First-principles data

(010) TiNb$_2$CN$_2$ surface in Imm2, #44, 4.3 Å thick film by optB88-vdW → work function 3.4 eV
(11$\bar{2}$0) MgCu$_3$ surface in R$\bar{3}$m, #166, 5.4 Å thick film by revPBE → work function 3.3 eV
(11$\bar{2}$0) CoAgAl$_4$ surface in R$\bar{3}$m, #166, 8.3 Å thick film by AM05 → work function 4.2 eV
SnCuO$_2$ in P4mm, #99, atomically thin sheet, number of layers: 2 by rVV10 (remark: doubtful) → work function 5.0 eV
4H-Ag in P63/mmc, (0001) surface, 11.8 Å film by r2SCAN → work function 4.5 eV [observed: Ag (Fm-3m): work function = 4.7 eV (clean surface)]
(11$\bar{2}$0) InAuNiSn surface in P3m1, #156, 4.1 Å thick film by PBE → work function 4.3 eV
CsRb, (010) surface slab, film thickness ~13 Å, plane indexed on the ordered lattice, Ba replacing the outermost Cs atoms by r2SCAN → work function 2.3 eV
TaNb2 in Fmmm, (001) surface, 7.0 Å film by PBE → work function 4.6 eV
(11$\bar{2}$0) PbSiC$_2$ surface in R3m, #160, 8.5 Å thick film by PBEsol+D3(BJ) → work function 4.6 eV
Nb2Cr2CN in P4mm, (110) surface, 4.3 Å film by PBEsol → work function 4.0 eV
(101) titanium diantimonide surface in I4/mcm, #140, 4.4 Å thick film by r2SCAN → work function 4.6 eV
Li2Zn in R3m, (11-20) surface, 10.0 Å film by PBE+D4 → work function 2.8 eV
(0001) Fe$_3$Ni$_2$ surface in R$\bar{3}$m, #166, 12.3 Å thick film by PBEsol → work function 3.9 eV
(11$\bar{2}$0) CSi$_3$ surface in P3m1, #156, 8.5 Å thick film by r2SCAN → work function 4.9 eV
vulcanite CuTe in Pmmn, sheet, 2 layers by rVV10 (remark: doubtful) → work function 4.7 eV
(11$\bar{2}$0) Ti$_3$NbAl$_2$C$_2$ surface in P3m1, #156, 6.1 Å thick film by PBE → work function 3.3 eV
NbSnS3Se in Cm, sheet, 2 layers by r2SCAN+SOC → work function 5.6 eV
(100) NiCuAl surface in Imm2, #44, 6.9 Å thick film by PBE → work function 4.3 eV
(001) B20 nickel monosilicide surface, 4.5 Å thick film by LDA (remark: doubtful) → work function 4.9 eV [observed: NiSi (Pnma): work function = 4.84 eV (approximate value)]
hafnium carbide, (110) surface slab, thickness ~14 Å, Ta replacing the outermost Hf atoms by r2SCAN → work function 4.4 eV
(111) tantalum surface in Im$\bar{3}$m, #229, 10.4 Å thick film by PBEsol → work function 3.9 eV [observed: work function = 4.02 eV (bcc, single crystal, (111) face)]
FeCo3, (001) film, about 8 Å thick ({111} on the underlying cubic axes), with Cu for the outermost Fe by rSCAN → work function 5.0 eV
1T-TiTe2 in P-3m1, sheet, 5 layers by optB86b-vdW → work function 5.1 eV [observed: TiTe2 (1T-CdI2 type, P-3m1): work function = 5.5 eV ((001) face, very-low-energy electron diffraction)]
(11$\bar{2}$0) CoAg surface in P$\bar{6}$m2, #187, 5.4 Å thick film by PBE → work function 4.3 eV
(11$\bar{2}$0) ZrRuN$_2$ surface in R$\bar{3}$m, #166, 10.0 Å thick film by PBE+rVV10L → work function 4.1 eV
NbSe2 in P63/mmc, sheet, 1 layer by rev-vdW-DF2 → work function 5.1 eV
(0001) HfZr$_3$ surface in P6$_3$/mmc, #194, 7.6 Å thick film by PBE → work function 3.7 eV
(110) WCrSi$_4$ surface in C2/m, #12, 11.6 Å thick film by PBE (remark: doubtful) → work function 5.0 eV
(001) Cu$_2$NiSn surface in Cmcm, #63, 4.3 Å thick film by BLYP → work function 4.0 eV
(11$\bar{2}$0) MoCoNiSi$_3$ surface in R3m, #160, 7.5 Å thick film by PBEsol → work function 4.7 eV
(001) WMo$_2$Si$_6$ surface in C222, #21, 6.6 Å thick film by PBE → work function 4.3 eV
(110) MnFe surface in Pm$\bar{3}$m, #221, 7.8 Å thick film by LDA (remark: doubtful) → work function 5.0 eV